Simulation summary

1. Pr2NiMnO6 double perovskite: r2SCAN+U (remark: without LO-TO splitting) highest zone-center phonon frequency 653 cm⁻¹ [measured: highest zone-centre phonon = 657 cm⁻¹ (Raman)]
2. NaInSe2 (space group Fd-3m): r2SCAN+rVV10 (remark: without LO-TO splitting) highest zone-center phonon frequency 202 cm⁻¹
3. perovskite dysprosium indate: r2SCAN+rVV10 (remark: without LO-TO splitting) highest zone-center phonon frequency 637 cm⁻¹
4. praseodymium gallate (PrGaO3) (space group Pnma, no. 62): r2SCANh (remark: without LO-TO splitting) highest zone-center phonon frequency 719 cm⁻¹
5. Pr2CuFeO6 (space group P21/c, no. 14): r2SCAN+U (remark: without LO-TO splitting) highest zone-center phonon frequency 604 cm⁻¹
6. zircon-type hafnium silicate: r2SCAN0 (remark: without LO-TO splitting) highest zone-center phonon frequency 1055 cm⁻¹ [measured: highest zone-centre phonon = 1018 cm⁻¹ (Raman spectroscopy)]
7. calcium pyrovanadate (Ca2V2O7) (space group P-1, no. 2): r²SCAN (remark: without LO-TO splitting) highest zone-center phonon frequency 945 cm⁻¹
8. calcite-type iron borate: r2SCAN+U (remark: without LO-TO splitting) highest zone-center phonon frequency 1227 cm⁻¹
9. CaMg2Ga2N4 (space group Cm, no. 8): r2SCANh (remark: without LO-TO splitting) highest zone-center phonon frequency 765 cm⁻¹
10. rubidium tungstate (Rb2WO4) (space group C2/m, no. 12): HSE06 (remark: without LO-TO splitting) highest zone-center phonon frequency 958 cm⁻¹
11. In2MoO6 (space group P321): r2SCANh (remark: without LO-TO splitting) highest zone-center phonon frequency 821 cm⁻¹
12. ordered In0.5Al0.5Sb (space group P-4m2, no. 115): HSEsol (remark: without LO-TO splitting) highest zone-center phonon frequency 321 cm⁻¹